compound & symmetry & case & experimental value & functional & remark & net magnetization [Bohr magnetons per atom] \\
\hline
VInSbF6 & P3 & spins up-up-down & - & PBEsol & - & 0.11 \\
TiAg & Pm-3m & - & - & r2SCAN+SOC & doubtful & 0.63 \\
LaMnSbO6 & P312 & - & - & AM05 & - & 0.33 \\
AlB2-type plutonium diboride & - & uniaxially strained by +3% along [0001], zero transverse strain & - & LDA & not the ground state & 1.17 \\
Mn5Ga & Cmmm & - & - & LDA & - & 0.54 \\
LuPt2Ni & P4/mmm & - & - & WC & - & 0.09 \\
spinel nickel germanate & - & - & - & AM05 & - & 0.57 \\
RbPrSe2 & R-3m & - & - & MS1 & - & 0.50 \\
Sc2MnNi3 & Cmmm & - & - & PBEsol & - & 0.65 \\
CrAu3 & Pm-3m & parallel spins & - & PBEsol & - & 1.11 \\
CaMn2P2 & I4/mmm & - & - & LDA & - & 0.36 \\
CsCl-type uranium antimonide & - & - & - & PBEsol & - & 1.39 \\
C4H16Cl4FeN2 & P21/c & under 1 GPa & - & r2SCAN+rVV10 & - & 0.15 \\
InGaCrAlO6 & R3 & 120-degree spiral spin configuration & - & HSE06 & - & 0.00 \\
Cd3MnS3Se & Amm2 & +1% biaxial strain in the (001) plane & - & HSE06 & - & 0.62 \\
TiFeNiAl & F-43m & - & - & mBEEF & doubtful & 0.25 \\
Co5Cu4 & I4/mmm & - & - & MS-B86bl & - & 1.01 \\
MgV2O5 & Cmcm & - & - & vdW-DF-cx & - & 0.25 \\
MnPt3Co2 & Pmm2 & - & - & PBEsol & - & 1.31 \\
CaFe2Si2 & I4/mmm & -2% uniaxial strain along [001] & - & PBEsol & - & 0.20 \\
Heusler MnCo2Ge & - & - & saturation moment per atom 1.278 μB (saturation magnetisation) & BLYP & - & 1.26 \\
potassium manganese chloride & Pm-3m & under 4 GPa & - & SCAN & - & 0.00 \\
GdPd2Al3 & P6/mmm & - & - & HSE06 & - & 1.19 \\
Nb2CrFe3 & P63/mmc & +2.4% uniaxial strain parallel to [0001] & - & rMGGAC & doubtful & 0.95 \\
CaLa2CoO6 & R-3 & - & - & GAM & - & 0.10 \\
BaRuO4 & I41/amd & constrained to the CaRuO4 lattice & - & PBEsol & - & 0.00 \\
FePd4Ni4 & C2/m & +2% biaxial strain in the (100) plane & - & PBEsol & - & 0.79 \\
RuFe2ZnC & P4/mmm & under 10 GPa & - & r2SCAN & - & 0.86 \\
CrV2MoO6 & R3 & - & - & r2SCAN & doubtful & 0.14 \\
Fe2Co3 & P3m1 & -1% uniaxial strain parallel to [0001] & - & BLYP & - & 1.71 \\
ScMnSe3 & Pnma & - & - & PBEsol & - & 0.80 \\
Mg2GdAu & I4/mmm & - & - & PBEsol+SOC & - & 0.00 \\